First-principles data

Pt [Fm-3m], (110) surface, 5.6 Å film
functional: PBE
surface energy: 1.88 J/m²
experimental value: Pt (Fm-3m): mean surface energy = 2.28 J/m² (polycrystal)

cinnabar CdTe [P3121], (10-10) surface, 9.1 Å film
functional: MACE-MPA-0 (machine-learned potential)
surface energy: 0.22 J/m²

Al3As4Ga2Sb [R3m, No. 160]
functional: PBEsol
remark: doubtful: the gap is so narrow that the bands may be crossed or inverted
calculated minimum vertical band gap: 0.089 eV

MgMn4O6 [P-1], neutral F interstitial, 33-atom cell
functional: PBEsol
maximum host-atom displacement: 1.054 angstrom

Bi4ClI3S4 [Pm, No. 6]
functional: SevenNet-0+D3(BJ) (machine-learned potential)
formation energy: -0.70 eV atom⁻¹

Al2Ti [Cmmm, No. 65], neutral Al-site vacancy (site 1 of 3), 36-atom cell
functional: SCAN
DOS near E_F (about ±0.4 eV): 0.510 states/eV per atom

Hf6N8TiZr [Cm, No. 8]
functional: SevenNet-l3i5 (machine-learned potential)
average volume per atom: 11.6 Å³/atom

magnesium monoxide [Fm-3m, No. 225], (001) surface plane, 10.5 Å film
functional: PBEsol
ionization potential: 5.27 eV
experimental value: MgO (Fm-3m): ionisation energy = 9.1 eV (UPS)

CsCl-type CsBr [Pm-3m], (110) surface, 9.0 Å film
functional: PBEsol
conduction band minimum below the vacuum level: 1.33 eV

ZrSSe [P3m1], neutral S-on-Se antisite, 27-atom cell
functional: rev-vdW-DF2
calculated widest gap in the density of states around E_F: 0.525 eV
calculated highest occupied to lowest unoccupied eigenvalue gap: 0.525 eV
experimental value: ZrSSe (P-3m1): band gap = 1.46 eV (single crystal, n-type, approximate)

CaMoO4 [I41/a], (001) surface, 11.1 Å film
functional: PBE
conduction band minimum below the vacuum level: 3.86 eV

CoCu [P-6m2]
functional: PBE
net magnetic moment μ: 0.80 Bohr magnetons per atom

tellurium [Pm-3m, No. 221], (111) surface plane, 10.9 Å film
functional: r2SCAN
calculated band gap E_g: 0.00 eV
experimental value: bulk Te (P3121): band gap = 0.33 eV

CdMg2O4Zn [Pmm2, No. 25]
functional: PBE
remark: doubtful: it includes the strain energy of another functional's geometry
formation energy: -1.84 eV atom⁻¹

ordered Mg0.5Zn0.5O [P-4m2, No. 115], neutral Mg-site vacancy, 32-atom cell
functional: r²SCANh
calculated widest gap in the density of states around E_F: 2.697 eV
calculated highest occupied to lowest unoccupied eigenvalue gap: 0.000 eV
total spin magnetic moment of the cell: 2 Bohr magnetons
max. atomic spin moment m_s: 0.321 Bohr magnetons
experimental value: Mg0.5Zn0.5O (alloy): band gap = 4.5 eV (film, metastable solid solution)

ordered In0.5Sc0.5N [P3m1, No. 156], (11-20) surface plane, 5.3 Å film
functional: PBEsol
calculated band gap E_g: 0.93 eV

HfZrTiN3 [Imm2], (010) surface, 6.7 Å film
functional: PBEsol
mean distance to the closest neighbouring atom: 2.142 angstrom
slab thickness between the outermost nuclei: 4.608 angstrom
min. internuclear distance: 2.024 angstrom

O8S2V [R3, No. 146], neutral O-site vacancy (site 3 of 8), 33-atom cell
functional: HSE06
calculated highest occupied to lowest unoccupied eigenvalue gap: 2.500 eV
total spin magnetic moment of the cell: 3 Bohr magnetons
max. atomic spin moment m_s: 0.794 Bohr magnetons

HfO2 [P42/nmc], (101) surface, 8.8 Å film
functional: PBE0@PBE
calculated minimum vertical band gap: 7.040 eV
experimental value: bulk HfO2 (monoclinic, P21/c): smallest direct gap = 5.61 eV (powder, 300 K, diffuse reflectance)

Ge4SSeTe2 [P21/m]
functional: LDA
electron effective mass: 0.17 mₑ

B2 CuY, (110) surface plane, 14.7 Å film
functional: PBE
DOS near E_F (about ±0.2 eV): 0.765 states/eV per atom

Al3GaIn4S4Se4 [Pm, No. 6]
functional: MACE-MPA-0+D3(BJ) (machine-learned potential)
formation energy: -0.63 eV atom⁻¹

F9LuSc2 [Cmmm, No. 65], neutral F-site vacancy (site 3 of 4), 24-atom cell, from the pure elements
functional: SevenNet-0 (machine-learned potential)
defect formation enthalpy ΔH_f: 5.75 eV

lautite (AsCuS), (001) surface plane, 8.1 Å film
functional: PET-MAD-S 1.6 (machine-learned potential)
surface energy: 1.11 J/m²

AlB2BaO7Sc [R3, No. 146]
functional: MACE-MPA-0 (machine-learned potential)
formation energy: -3.06 eV atom⁻¹

ordered InP0.5As0.5 [R3m, No. 160], (11-20) surface plane, 10.7 Å film
functional: r2SCAN
calculated band gap E_g: 1.11 eV

Al3Ni2Ru [P2/m, No. 10]
functional: WC
DOS near E_F (about ±0.4 eV): 0.408 states/eV per atom

MgFeO2 [R-3m], neutral Fe-on-Mg antisite, 28-atom cell
functional: PBE
average nearest-neighbor outward relaxation at the defect site: 0.060 angstrom
maximum host-atom displacement: 0.185 angstrom

Ca2Mg3Si [R-3m, No. 166], Sb at the Si position, 1 in 4
functional: r2SCAN
DOS near E_F (about ±0.4 eV): 0.563 states/eV per atom

tantalum(IV) selenide, 2D sheet
functional: r2SCAN
vacuum work function: 5.52 eV

SnBiSbTe4 [R3m], neutral Bi-on-Sb antisite, 28-atom cell, from the pure elements
functional: MACE-MPA-0 (machine-learned potential)
remark: doubtful: it includes the strain energy of another functional's geometry
defect formation enthalpy ΔH_f: -0.24 eV

beta-platinous iodide [P21/c, No. 14], (001) surface plane, 6.8 Å film
functional: PBEsol
conduction band minimum below the vacuum level: 5.17 eV